DFT results

## In4SbSe3 [I4/mmm], -1% biaxial strain in the (001) plane
r²SCAN results
a: 5.866 angstrom
cell length c: 11.87 angstrom
D_calc: 6.648 g cm⁻³
mean nearest-neighbour (NN) spacing: 2.931 angstrom
shortest center-to-vertex distance in the Se coordination polyhedron: 2.927 angstrom
longest Se bond length in the first coordination shell: 2.969 angstrom

## FeS6Sc3 [R-3], spins ferromagnetic
PBEsol results
a: 10.20 angstrom
cell length c: 12.62 angstrom
D_calc: 3.357 g cm⁻³
mean nearest-neighbour (NN) spacing: 2.353 angstrom

## PtSnTe6Ti [Cm]
r²SCAN results
a: 15.71 angstrom
lattice parameter b: 4.003 angstrom
cell length c: 9.318 angstrom
D_calc: 6.735 g cm⁻³
mean nearest-neighbour (NN) spacing: 2.760 angstrom
lattice angle β of the conventional cell: 108.5 °

## Ag2LiPt5 [I4/mmm], +3% biaxial strain in the (001) plane
r²SCAN results
a: 4.028 angstrom
cell length c: 15.35 angstrom
D_calc: 15.97 g cm⁻³
mean nearest-neighbour (NN) spacing: 2.729 angstrom
shortest center-to-vertex distance in the Ag coordination polyhedron: 2.849 angstrom
longest Ag bond length in the first coordination shell: 2.886 angstrom

## MoPtS6Sn [P3m1]
r²SCAN+rVV10 results
a: 3.497 angstrom
cell length c: 17.01 angstrom
D_calc: 5.548 g cm⁻³
mean nearest-neighbour (NN) spacing: 2.457 angstrom

## F5H2NTe [P2_1], at 1.5 GPa
rev-vdW-DF2 results
a: 5.011 angstrom
lattice parameter b: 8.651 angstrom
cell length c: 5.026 angstrom
D_calc: 3.909 g cm⁻³
mean nearest-neighbour (NN) spacing: 1.603 angstrom
shortest center-to-vertex distance in the N coordination polyhedron: 1.031 angstrom
experimental value: F5H2NTe (P21): a = 5.163, b = 9.083, c = 5.262 Å (single crystal, 160 K, single-crystal X-ray diffraction, on the paper's own axes)

## NbW3Mo [Fmm2], +2% uniaxial strain along [010]
r²SCAN results
a: 3.171 angstrom
lattice parameter b: 4.599 angstrom
cell length c: 22.45 angstrom
D_calc: 15.02 g cm⁻³
mean nearest-neighbour (NN) spacing: 2.727 angstrom
shortest center-to-vertex distance in the Mo coordination polyhedron: 2.707 angstrom

## ramsdellite-type titania
HSE06 results
a: 9.428 angstrom
lattice parameter b: 2.954 angstrom
cell length c: 4.893 angstrom
D_calc: 3.893 g cm⁻³
mean nearest-neighbour (NN) spacing: 1.884 angstrom
shortest center-to-vertex distance in the O coordination polyhedron: 1.877 angstrom
experimental value: a = 9.459, b = 2.958, c = 4.902 Å (diffraction, on the paper's own axes), density 3.87 g/cm³ (TiO2-R (ramsdellite))